Simulation summary

| formula | symmetry | system | method | result | lab value |
|---|---|---|---|---|---|
| Cu1 In2 P1 S2 | I$\bar{4}$m2, no. 119 | - | r2SCAN with independent particles and HSE06's gap, at long wavelengths | independent-particle birefringence Δn in the long-wavelength limit 0.131; static refractive index in the independent-particle approximation 2.91 | - |
| Ba2 Bi1 Nb1 O6 | R$\bar{3}$, no. 148 | - | r2SCAN meta-GGA | formation enthalpy -2.69 eV per atom | - |
| Au3 Er3 Sb4 | I$\bar{4}$3d, no. 220 | (100) surface | r2SCAN+rVV10 | surface energy γ 1.29 J m-2 | - |
| Ba2 O16 Zr7 | R$\bar{3}$, no. 148 | - | HSE06 hybrid DFT | lattice contribution to the thermal conductivity at 300 K, maximum over all directions (Boltzmann transport, HSE06) 5.69 W/(m K) | - |
| K1 Sc1 Te4 | P4/nbm, no. 125 | - | r2SCAN meta-GGA | elastic shear modulus 19 GPa; Young's modulus E 47 GPa | - |
| In3 Te2 | R$\bar{3}$m, no. 166 | - | vdW-DF3-opt2 | density 6.44 g/cm3; energy above the convex hull of competing phases -11 meV/atom; electronic density of states at the Fermi level N(E$_F$) 0.39 per eV per atom | - |
| orthorhombic strontium orthosilicate | - | - | r2SCAN meta-GGA | density 4.56 g/cm3; energy above the convex hull of competing phases 6 meV/atom; energy of cohesion 6.09 eV per atom | density 4.506 g/cm³ (orthorhombic) |
| SiSe$_2$ (silicon diselenide) | P2$_1$/c, no. 14 | - | HSE06+D3 | formation enthalpy -0.49 eV per atom | SiSe2 (Ibam): formation enthalpy -180 kJ/mol, or -0.61 eV/atom (298 K, thermochemical tables) |
| Al2 Fe1 Mn1 | P4/mmm, no. 123 | - | r2SCAN meta-GGA | maximum local magnetic moment 3.16 μ_B; saturation magnetization 0.00 T; absolute DOS spin polarization at E$_F$ 0.00 %; energy of the lowest non-ferromagnetic order relative to the ferromagnetic state -84 meV per magnetic atom | Al2 Fe1 Mn1 (alloy, Pm-3m): saturation moment per atom 0.4725 μB (5 K, vibrating sample magnetometry) |
| BaLaCuTe3 | Pnma | (001) surface | r2SCAN meta-GGA | surface energy γ 0.43 J m-2 | - |
| NaLaMgWO6 | C2/m | - | HSE06 hybrid DFT | average volume per atom 12.0 Å³/atom | volume 12.05 Å³/atom (diffraction) |
| Ge1 S4 Y5 | I4/m, no. 87 | - | r2SCAN meta-GGA | calculated VBM–CBM gap 0.00 eV | - |